Q: What does PBEsol give for Ta₂CoO₆ [P4₂/mnm]?
A: The lattice parameter along the a axis is 4.750 angstrom and the lattice constant c is 8.996 angstrom.
As measured, it has a = 4.734, c = 9.171 Å (300 K, powder X-ray diffraction).

Task: estimate the optB88-vdW result for rhombohedral B₄C.
Answer: lattice parameter along the a axis 5.645 angstrom and lattice constant c 12.106 angstrom
Measurements on it find a = 5.6, c = 12.12 Å.

Q: What does BEEF-vdW give for fluorite-type LaH2 [Fm-3m]?
A: The lattice parameter along the a axis is 5.684 angstrom.
Experiment gives it a = 5.663 Å (fluorite).

Q: What does vdW-DF3-opt2 give for CsHoZnTe3 [Cmcm]?
A: The lattice parameter along the a axis is 4.358 angstrom, the b is 16.659 angstrom and the lattice constant c is 11.541 angstrom.
In experiments on it, a = 4.376, b = 16.721, c = 11.582 Å (153 K, diffraction, on the paper's own axes).

Q: What does HSE06 give for cubic Laves phase Pt₂Ce?
A: The lattice parameter along the a axis is 7.761 angstrom.
When it is measured, a = 7.723 Å (C15 Cu2Mg type).

Q: What does vdW-DF2 give for TiCu₂Rb₂S₄ [P4₂/mcm]?
A: The lattice parameter along the a axis is 5.783 angstrom and the lattice constant c is 13.523 angstrom.
In experiments on it, a = 5.605, c = 13.154 Å (153 K, diffraction).

Q: What does optB86b-vdW give for CsGeI3 [R3m]?
A: The lattice parameter along the a axis is 8.334 angstrom and the lattice constant c is 10.442 angstrom.
As measured, it has a = 8.358, c = 10.61 Å (293 K, diffraction).

Task: estimate the LDA result for CaI₂ [P3̄m1].
Answer: lattice parameter along the a axis 4.350 angstrom and lattice constant c 6.761 angstrom
Experimentally, it has a = 4.49, c = 6.97 Å (CdI2 type (C6)).

Q: What does optB86b-vdW give for ZrSe₃ [P2₁/m]?
A: The lattice parameter along the a axis is 5.420 angstrom, the b is 3.747 angstrom, the lattice constant c is 9.465 angstrom and the beta is 97.42 degrees.
When ZrSe3 (P21/m) is measured, a = 5.411, b = 3.749, c = 9.44 Å (on the paper's own axes).

Task: estimate the r2SCAN result for PtLa [Cmcm].
Answer: lattice parameter along the a axis 3.987 angstrom, b 11.176 angstrom and lattice constant c 4.541 angstrom
Experiment gives PtLa (Cmcm) a = 3.974, b = 11.037, c = 4.558 Å (on the paper's own axes).

Task: estimate the vdW-DF3-opt2 result for Li2Pd3B [P4332].
Answer: lattice parameter along the a axis 6.772 angstrom
Experimentally, Li2Pd3B (P4332) has a = 6.753 Å.

Q: What does SCAN give for KSi₂P₃ [C2/c]?
A: The lattice parameter along the a axis is 10.154 angstrom, the b is 10.154 angstrom, the lattice constant c is 21.060 angstrom and the beta is 97.00 degrees.

Task: estimate the LAK result for zinc-blende GaP [F-43m].
Answer: lattice parameter along the a axis 5.516 angstrom
Experiment gives GaP (F-43m) a = 5.45 Å (zincblende, table headed low temperature).

Q: What does HSE06+D3 give for AlNdO₃ perovskite [R3̄c]?
A: The lattice parameter along the a axis is 5.281 angstrom and the lattice constant c is 12.770 angstrom.
Experiment gives it a = 5.322, c = 12.916 Å.

Task: estimate the BLYP result for BaLiB₉O₁₅ [R3̄c].
Answer: lattice parameter along the a axis 11.264 angstrom and lattice constant c 17.299 angstrom
Experiment gives it a = 10.982, c = 17.067 Å (diffraction).

Q: What does revPBE give for Tl₂Te₃ [Cc]?
A: The lattice parameter along the a axis is 12.410 angstrom, the b is 7.059 angstrom, the lattice constant c is 10.624 angstrom and the beta is 119.87 degrees.

Task: estimate the PBE0 result for wurtzite ZnS.
Answer: lattice parameter along the a axis 3.831 angstrom and lattice constant c 6.271 angstrom
In the lab, ZnS (P63mc) shows a = 3.819, c = 6.246 Å (2H).

Task: estimate the r2SCAN result for LiAlO2 [P41212].
Answer: lattice parameter along the a axis 5.161 angstrom and lattice constant c 6.244 angstrom
As measured, it has a = 5.169, c = 6.268 Å (γ).

Q: What does BEEF-vdW give for MoPt2-type Pt₂V [Immm]?
A: The lattice parameter along the a axis is 2.759 angstrom, the b is 3.825 angstrom and the lattice constant c is 8.470 angstrom.
In experiments on Pt2V (Immm), a = 2.73, b = 3.8, c = 8.323 Å (diffraction, on the paper's own axes).

Task: estimate the r2SCAN+D4 result for orthorhombic LaGaO3 [Pnma].
Answer: lattice parameter along the a axis 5.485 angstrom, b 7.760 angstrom and lattice constant c 5.511 angstrom
When it is measured, a = 3.89 Å (pseudocubic, pseudocubic cell, on the paper's own axes).

Task: estimate the rVV10 result for α-SnSe [Pnma].
Answer: lattice parameter along the a axis 11.845 angstrom, b 4.248 angstrom and lattice constant c 4.593 angstrom
In experiments on it, a = 11.53 Å (low-temperature orthorhombic, Pnma setting, powder XRD, on the paper's own axes).

Q: What does rev-vdW-DF2 give for WCl₄ [C2/m]?
A: The lattice parameter along the a axis is 11.734 angstrom, the b is 6.452 angstrom, the lattice constant c is 8.148 angstrom and the beta is 131.42 degrees.
In experiments on it, a = 11.782, b = 6.475, c = 8.062 Å (single crystal, single-crystal X-ray diffraction, on the paper's own axes).

Q: What does r2SCANh give for InSb₂S₄Cl [C2/m]?
A: The lattice parameter along the a axis is 20.307 angstrom, the b is 3.849 angstrom, the lattice constant c is 11.808 angstrom and the beta is 119.07 degrees.
As measured, it has a = 19.877, b = 3.852, c = 11.484 Å (293 K, X-ray diffraction, on the paper's own axes).

Q: What does r2SCAN+rVV10 give for wolframite TaInO₄ [P2/c]?
A: The lattice parameter along the a axis is 4.832 angstrom, the b is 5.779 angstrom, the lattice constant c is 5.154 angstrom and the beta is 91.30 degrees.
When TaInO4 (P2/c) is measured, a = 4.829, b = 5.779, c = 5.159 Å (powder XRD, on the paper's own axes).

Task: estimate the BEEF-vdW result for rock-salt ZrC [Fm-3m].
Answer: lattice parameter along the a axis 4.712 angstrom
In the lab, it shows a = 4.698 Å (B1 (NaCl), MC_x).

Q: What does HSE06 give for Ruddlesden-Popper Zr₂Ba₃S₇ [P4₂/mnm]?
A: The lattice parameter along the a axis is 7.114 angstrom and the lattice constant c is 25.336 angstrom.
When it is measured, a = 7.079, c = 25.437 Å (n=2 Ruddlesden-Popper, with octahedral rotation, single crystal, single-crystal X-ray diffraction).

Q: What does PBE0 give for Sr2YTaO6 [P21/c]?
A: The lattice parameter along the a axis is 5.796 angstrom, the b is 5.878 angstrom, the lattice constant c is 10.055 angstrom and the beta is 125.01 degrees.

Task: estimate the PBE0 result for perovskite InLaO₃.
Answer: lattice parameter along the a axis 5.940 angstrom, b 8.239 angstrom and lattice constant c 5.717 angstrom
In experiments on it, a = 5.94, b = 8.216, c = 5.723 Å (295 K, diffraction, on the paper's own axes).

Q: What does PBEsol give for cubic NbKO₃?
A: The lattice parameter along the a axis is 3.987 angstrom.
In the lab, it shows a = 4.021 Å (cubic perovskite, high-temperature cubic phase).

Q: What does PBEsol give for Eu [Im3̄m]?
A: The lattice parameter along the a axis is 4.238 angstrom.

Q: What does vdW-DF3-opt2 give for TiS₃ [P2₁/m]?
A: The lattice parameter along the a axis is 4.958 angstrom, the b is 3.388 angstrom, the lattice constant c is 8.747 angstrom and the beta is 97.25 degrees.
Experimentally, it has a = 4.948, b = 3.379, c = 8.748 Å (single crystal, single-crystal X-ray diffraction, on the paper's own axes).

Task: estimate the PBE result for half-Heusler NiDySb.
Answer: lattice parameter along the a axis 6.355 angstrom
As measured, NiDySb (F-43m) has a = 6.308 Å (diffraction).